DFT results

[DFT-PBEsol] K1 O6 Si2 Y1 (No. 123), under 4 GPa pressure: volume = 9.2 Å^3/atom
[r²SCAN+D3(BJ)] ordered Sn0.25Ge0.75O2 (No. 65), under uniaxial strain of -4.5% in the [001] direction: volume = 9.9 Å^3/atom
[CHGNet 0.3.0 (machine-learned potential)] Hf4CN3 (C2/m), -1.5% biaxial strain in the (001) plane: volume = 11.8 Å^3/atom
[SevenNet-0 (machine-learned potential)] Gd1 Tl1 Zn1 (No. 194), biaxially strained by -0.8% in the (0001) plane: volume = 23.9 Å^3/atom
[MS2] SnGeSe4 (I-4): volume = 30.3 Å^3/atom
[DFT-PBEsol] Hf1 O4 Sn1 (No. 166): volume = 10.8 Å^3/atom
[DFT-PBE] Ag1 S3 Ta1 (No. 161): volume = 20.7 Å^3/atom; vs experimental value: Ag1 S3 Ta1 (Cmc21): volume 18.39 Å³/atom (diffraction)
[EAM (force field)] Cu6 Ni1 Pt1 (No. 123), biaxially strained by +4.5% in the (001) plane: volume = 12.0 Å^3/atom
[RPBE] Ge1 Sb2 Te4 (No. 119): volume = 34.2 Å^3/atom
[MACE-MPA-0 (machine-learned potential)] Al1 Nb1 O6 Pb2 (No. 123): volume = 12.8 Å^3/atom
[PBE+D3(BJ)] As1 Ge1 P1 Pb1 (No. 160), under 8 GPa pressure: volume = 24.0 Å^3/atom
[PET-OMat-S (machine-learned potential)] Be1 Se2 Sn1 (No. 166): volume = 20.7 Å^3/atom
[Tersoff (force field)] α-quartz SiO2 (P3221), +1.2% biaxial strain in the (0001) plane: volume = 13.9 Å^3/atom; vs experimental value: unstrained SiO2 (P3221): volume 12.55 Å³/atom (diffraction)
[PET-OMat-S (machine-learned potential)] B1 C1 Fe1 (No. 186), biaxially strained by -0.5% in the (11-20) plane: volume = 7.7 Å^3/atom
[DFT (LDA)] ordered W0.25Mo0.75N (No. 44): volume = 9.8 Å^3/atom
[PET-OMat-S+D3(BJ) (machine-learned potential)] ordered Ba0.5Sr0.5ZnOS (No. 38), biaxially strained by -0.75% in the (001) plane: volume = 18.3 Å^3/atom